Simulation summary

L12 LaSn3 / rSCAN / volume per atom 27.6 A^3/atom [experiment: volume 27.34 Å³/atom (diffraction)]
SiIn (space group Cm), on the lattice of SiSn / DFT-PBEsol / mean nearest-neighbour (NN) spacing 2.617 Å / average distance from the In site to its first coordination shell 3.000 Å
cubic CaGeO3 perovskite (space group No. 221) / DFT-r2SCAN / lattice parameter a 3.733 Å / D_calc 5.131 g/cm3 / mean nearest-neighbour (NN) spacing 2.021 Å / average nearest-neighbor distance around Ge (CN = 6) 1.866 Å [experiment: CaGeO3 (perovskite, Pnma): density 5.17 g/cm³]
cubic MgRhPdZn (space group No. 216) / rSCAN / electronic density of states near the Fermi level (within about 0.2 eV) 0.288 states/eV per atom / average band velocity magnitude at EF 6.970 10⁵ m/s
tetragonal CsMg4Sb3 (space group No. 123) / MACE-MPA-0 (machine-learned potential) (remark: without LO-TO splitting) / highest-frequency Γ mode without LO–TO splitting 247 1/cm
tetragonal ordered Mg0.2Zn0.8Se (space group No. 119) / DFT-PBEsol / min. optical phonon freq. at Γ (imag. as negative) 45.77 1/cm / mean clamped-ion dielectric constant 6.793 / long-wavelength refractive index n∞ averaged over polarisation directions 2.606 / birefringence (ne − no) -0.032
tetragonal RhNi3 (space group No. 139) / PBEsol+DMFT / largest long-lived d-shell local moment in the paramagnetic state 0.270 μ_B / largest unscreened (instantaneous) d-shell local moment 1.234 μ_B / mass enhancement m*/m 1.812
cubic RhNiAs (space group No. 216) / DFT-PBEsol / electronic density of states near the Fermi level (within about 0.2 eV) 0.607 states/eV per atom / average band velocity magnitude at EF 4.145 10⁵ m/s / Drude plasma energy ħω_p averaged over directions 5.209 eV / product of resistivity and electron mean free path, averaged over directions 11.00 10⁻¹⁶ Ω m²
cyclohexaselenium (Se), at a pressure of 2 GPa / r²SCAN+D3(BJ) / volume per atom 24.7 A^3/atom [experiment: Se (R-3) at ambient pressure: volume 27.51 Å³/atom (diffraction)]
cubic RhCuAl2 (space group No. 225) / DFT-PBEsol / c44 104.5 GPa / Drude plasma energy ħω_p averaged over directions 7.332 eV / product of resistivity and electron mean free path, averaged over directions 8.117 10⁻¹⁶ Ω m² / polycrystalline Poisson's ratio ν (Hill average) 0.355
trigonal Ti2W (space group No. 164) / PET-OMAD-S (machine-learned potential) / volume per atom 15.8 A^3/atom
MgScTi (space group I4mm) / LAK / E_f 0.04 eV per atom
chalcopyrite AgGaS2 (space group No. 122), ε_[001] = +1.5%, uniaxial / N12 / ε(0) 9.3 [experiment: unstrained AgGaS2 (chalcopyrite, I-42d): static permittivity 8.37]
Mg2ZnO3 (space group Immm), +0.8% uniaxial strain along [001] / DFT-PBEsol / energy relative to the unstrained structure 0.396 meV atom⁻¹ / uniaxial stress (tension positive) 2.094 GPa
tetragonal SrMg2Sn2 (space group No. 139), ε_[110] = +2.4%, uniaxial / rev-vdW-DF2 / volume per atom 28.2 A^3/atom
WC-type MoP, ε_biax = +2% in the (11-20) plane / DFT-HSE06 / volume per atom 14.5 A^3/atom [experiment: unstrained MoP (P-6m2): volume 14.35 Å³/atom (diffraction)]